antiperovskite Co3SnC (Pm-3m, #221)
functional: r2SCAN+DMFT at 600 K with a fixed double counting, paramagnetic, with an assumed rate for phonons
remark: with mostly assumed scattering
dc resistivity ρ at T = 600 K (DMFT): 91 μΩ·cm
Seebeck coefficient S at T = 600 K from dynamical mean-field theory: -41.2 μV/K

ZnBeSi2N4 (I-4, #82)
functional: r2SCAN
mean atomic volume: 9.3 A^3/atom

La3Ni2Ge2 (Pbcm, #57), gap: HSE06, wavelength: 365, period: 100, width: 30, height: 150
functional: PBEsol, with independent particles
thin-film refractive index (n) at λ = 365 nm: 2.33
extinction coefficient k of the film at 365 nm: 2.75

KCu4Se3 (P4/mmm, #123)
functional: r2SCAN
r2SCAN plasma frequency: 2.26 eV
electrical resistivity of a square nanowire 8 nm wide at 300 K (r2SCAN): 86.8 μΩ·cm
r2SCAN electron-phonon resistivity at 77 K in the Ziman approximation: 17.72 μΩ·cm
r2SCAN Drude scattering time τ at 300 K: 11.7 fs
phonon-limited temperature coefficient of resistivity α (r2SCAN, 300 K): 0.343 % per K
resistivity anisotropy ρ_max/ρ_min (r2SCAN): 4.47

Ce3Pt3Sb4 (I-43d, #220)
functional: r2SCAN+rVV10
r2SCAN Boltzmann-transport lattice thermal conductivity κ_l along the best-conducting direction at 300 K: 2.51 W/m·K

LaY3Sc4O12 (Pm)
functional: r2SCAN+rVV10
ΔE_f: -3.90 eV/atom

Cs3SCl (Pnma)
functional: r2SCAN
ΔE_f: -1.56 eV/atom

SrCa3O4 (Pm-3m, #221), (110) slab
functional: r2SCAN
surface energy: 1.07 J/m²

Cu5S4 (I-42m, #121)
functional: r2SCAN
r2SCAN-calculated λ × mean-squared phonon energy: 157 meV²
logarithmic moment ω_log of the Eliashberg spectral function at the r2SCAN level: 15.8 meV

Ta3O7F (Cmm2, #35)
functional: r2SCANh
theoretical smallest direct gap: 4.50 eV
theoretical electronic band gap E_g with SOC included: 3.74 eV
density ρ: 8.49 g/cm3
energy above the convex hull of competing phases: -4 meV atom⁻¹

CsCa(CO3)F (P-62m)
functional: r2SCAN
density ρ: 3.70 g/cm3
energy above the convex hull of competing phases: -28 meV atom⁻¹
E_coh: 5.44 eV/atom

V2SiO4 (Fd-3m, #227)
functional: Boltzmann equation in r2SCAN+U
mode-averaged phonon linewidth normalized by frequency at 300 K in r2SCAN with a Hubbard U correction: 0.6 %

PbGa2O4 (Ama2)
functional: r2SCAN+rVV10
bulk elastic modulus: 71 GPa

CaPr2Si2 (P4/mbm)
functional: r2SCAN
remark: 4f moments left out
magnetization M: 0.00 Bohr magnetons per atom

PrIr3Be2 (P6/mmm)
functional: r2SCAN, for the best-conducting or the mean polarisation
remark: above a zero of ε1 at 3.59 eV that is too damped to count
lowest plasmon energy ħω_p (highest-conductivity or averaged polarization): 7.93 eV

L12 PdCu3 (Pm-3m)
functional: r2SCAN
root-mean-square Fermi speed ⟨v_F²⟩^(1/2): 8.03 10⁵ m/s
plasma frequency ω_p along a: 7.23 eV
unscreened plasma frequency along b: 7.23 eV
intraband plasma frequency for c-axis polarisation: 7.23 eV

CrV2Te4 (C2/m)
functional: r2SCAN
mean atomic volume: 24.6 A^3/atom

Sc3SbTe2 (R-3m), spin-orbit: if heavy
functional: the Boltzmann equation for a metal (on r2SCAN's electron-phonon coupling, with PBEsol's spin-orbit correction)
phonon-limited electrical resistivity at 300 K: 31.37 μΩ·cm
ρ_ph(300 K) along the best-conducting direction (r2SCAN, SOC-corrected where applicable): 27.88 μΩ·cm
resistivity anisotropy ρ_max/ρ_min (r2SCAN, with any spin-orbit correction): 1.20
electron mean free path λ at 300 K (r2SCAN, with any SOC correction): 7.3 nm
Drude momentum relaxation time of electrons at 300 K in r2SCAN, with any spin-orbit coupling correction included: 15.6 fs
line resistivity at 8 nm linewidth and 300 K (square cross-section, r2SCAN with any spin-orbit coupling correction): 48.0 μΩ·cm

Ca2Ga2SiO6(OH)2 (I-42m)
functional: r2SCAN
rigidity modulus: 44 GPa
elastic modulus: 114 GPa

Y4Sb3 (I-43d), (310) surface
functional: r2SCAN+rVV10
surface energy: 1.06 J/m²

BaZn(BO3)F (P-6)
functional: HSE06
theoretical energy gap: 5.47 eV
experiment: optical gap 5.56 eV (UV cut-off)

Sb2TeSe2 (R-3m, #166)
functional: perturbation theory (r2SCAN)
ε_∞ (AMSET input): 27.1

AgSnF6 (P-1), gap: G0W0, wavelength: 365, period: 100, width: 30, height: 150
functional: Meep, on r2SCAN with the gap of VASP's G0W0 from r2SCAN
wire-grid polarisation extinction ratio for 365 nm light: 0.0 dB
wire-grid transmission for the passed polarisation at 365 nm: 96 %

Cu2Ga2Te3S (C2, #5)
functional: AMSET without the carriers' screening of phonons (r2SCAN's bands fitted to HSE06's, with spin-orbit coupling)
Seebeck coefficient calculated with AMSET at 600 K and an electron concentration of 10¹⁹ cm⁻³: -241 μV/K
inverse electron lifetime due to polar phonons in the impurity-free crystal at 600 K: 26.9 per ps
relative contribution of polar optical phonons to electron scattering in the pure crystal at 600 K: 87 %
n-type electrical conductivity from AMSET at a carrier density of 10¹⁹ cm⁻³ and T = 600 K: 253 S/cm